Formula  Space group  System  Method  Remark  Result  expt.
Hf2ZrC2N  P2/m  -  DFT (r2SCAN)  doubtful: it includes the strain energy of another functional's geometry  formation energy -1.5 eV per atom  -
chalcopyrite BeSiN2  I-42d  neutral Be-on-Si antisite, 32-atom cell, from the pure elements  DFT-PBEsol  -  defect formation energy 5.0 eV  -
CuPt-ordered Ga₀.₅Al₀.₅As  #160  (112̄0) surface plane, 8.0 Å film  DFT-PBE  -  electron affinity 4.1 eV  -
HfZrSi2O8  I-4m2  -  DFT-PBEsol  doubtful  electron effective mass m* 1.90 m_e  -
AlSb  #119  (100) surface plane, 8.2 Å film  DFT (LDA)  -  WF 4.6 eV  AlSb (zincblende, F-43m): work function = 4.86 eV
ordered K₅AuAs₀.₅P₁.₅  #156  -  DFT-PBEsol  -  K₅AuAs₂–K₅AuP₂ mixing energy (P63/mmc endmembers as reference) 0.017 meV atom⁻¹  -
NaLaO2  I41/amd  (110) surface, 10.2 Å film  PBE+rVV10L  -  ionization potential (IP) 3.6 eV  -
ordered Zr₀.₂₅Ti₀.₇₅CoSb  #215  -  PET-OMat-S (machine-learned potential)  -  polycrystalline shear wave velocity 3.140 km/s; θ_D^el 400.0 K  -
Ni2In-type Zr₂Al  -  -  DFT-PBEsol  -  V/N 20 Å³/atom  -
TaGe₂Sb  #160  -  PW91  -  DOS near E_F (about ±0.2 eV) 0.557 states/eV per atom; average v_F 3.792 10⁵ m/s  -
TiNbO4  Cmmm  (100) surface, 6.7 Å film  DFT-PBE  doubtful: the average over energy may be far from the value at the Fermi level itself, and can even change the other way  DOS near E_F (about ±0.2 eV) 0.494 states/eV per atom  -
Co  -  (111) film, about 8 Å thick, with Pd for the outermost Co  DFT-PBEsol  -  average nearest-neighbour interatomic distance 2.419 Å; vertical height h between the lowest and highest atoms 6.411 Å; shortest interatomic distance between a substituted site and the remainder of the film 2.652 Å  -
α-WSi₂  -  vanadium substitutional on W, under +2% of biaxial strain in the (001) plane, 1 in 9  DFT-PBE  doubtful: it includes the strain energy of another functional's geometry  ΔE_sub -0.3 eV  -
Al3Co  Pm-3m  -  PET-OMat-S (machine-learned potential)  -  formation energy -0.2 eV per atom  Al3Co (phase not stated): formation enthalpy = -36.4 kcal/mol, or -0.395 eV/atom (298 K)
ordered HgS₀.₆Se₀.₄  #160  (112̄0) surface plane, 4.2 Å film  DFT-PBEsol  -  electron affinity 4.1 eV  -
NbWSe₃S  #8  sheet, 2 layers  PBE+D3(BJ)  -  cleaving energy 0.6 J/m2  -
YSc2AlGa2N6  Pmm2  -  RPBE  doubtful: it includes the strain energy of another functional's geometry  YSc₃Ga₂N₆–YAl₃Ga₂N₆ mixing energy (Pmm2 endmembers as reference) 17.48 meV atom⁻¹  -
TaMo3Se8  Cm  -  r2SCAN+D3(BJ)  -  lattice constant a 12.91 Å; unit-cell edge length b 3.349 Å; lattice parameter c 11.61 Å; ρ 7.362 g/cm³; average nearest-neighbour interatomic distance 2.532 Å; angle β between the conventional lattice vectors a and c 98.62 °  -
ordered AlP₀.₅As₀.₅  #160  S substitutional on As (SAs), 1 in 7  DFT-PBEsol  doubtful: it includes the strain energy of another functional's geometry  ΔE_sub -0.2 eV  -
ZrTi₂N₃  #164  (101̄0) surface plane, 8.0 Å film  PET-OMAD-S (machine-learned potential)  -  surface formation energy 3.0 J/m2  -
Ga₃AlIn₂Sb₆  #8  -  MACE-MPA-0 (machine-learned potential)  -  θ_D^el 174.8 K  -
ordered NiGe₀.₅Si₀.₅  #26  -  MACE-MPA-0 (machine-learned potential)  without LO-TO splitting  highest Γ-point phonon frequency 342 cm^-1  -
WSeTe  #58  Bi substitutional on Te (BiTe), 1 in 8  rev-vdW-DF2  -  lattice constant a 5.898 Å; unit-cell edge length b 13.86 Å; lattice parameter c 3.399 Å; ⟨d⟩ from the doped site to its 3 NNs 2.882 Å; relative change in volume per atom 0.265 %  -
GeO2  Pa-3  -  DFT-PBE  -  formation energy -1.4 eV per atom  GeO2 (β, trigonal, P3121): formation enthalpy = -555 kJ/mol
beta-Ge3N4  P63/m  Ga substituting for Ge, 1 in 12  PBE+D3  doubtful: it includes the strain energy of another functional's geometry  ΔE_sub 1.0 eV  -
In₉Ga₃Se₆Te₅S  #157  -  PET-OMat-S (machine-learned potential)  doubtful: it includes the strain energy of another functional's geometry  In₃GaSe₂S₂–In₃GaSe₂Te₂ mixing energy (P3m1 endmembers as reference) -1.534 meV atom⁻¹  -
SnMoS₄  #187  Hf substitutional on Sn (HfSn), under -2% of biaxial strain in the (0001) plane, 1 in 4  PBE0  -  calculated largest spacing between adjacent energy levels near the Fermi level 1.459 eV; calculated gap between the highest occupied and lowest unoccupied levels 1.459 eV  -
WSSe  #164  sheet, 3 layers  optB88-vdW  doubtful  electron affinity 4.5 eV  -
layered Li₂MnO₃  -  -  PBEsol+U  -  max. atomic spin moment m_s 2.832 Bohr magnetons  ordered moment = 2.29 μB (for Mn, roughly, at 10 K, by neutron diffraction, on a single crystal)
rock-salt AlN  -  In substitutional on Al (InAl), 1 in 16  PET-MAD-S 1.6 (machine-learned potential)  -  ΔE_sub 4.6 eV  -
hexagonal CrSi₂  -  (0001) surface plane, 4.2 Å film  optB86b-vdW  -  max. atomic spin moment m_s 1.591 Bohr magnetons  -
ordered Cd₀.₅Zn₀.₅PS₃  #5  sheet, 2 layers  hybrid DFT (HSE06)  -  ionization potential (IP) 6.8 eV  -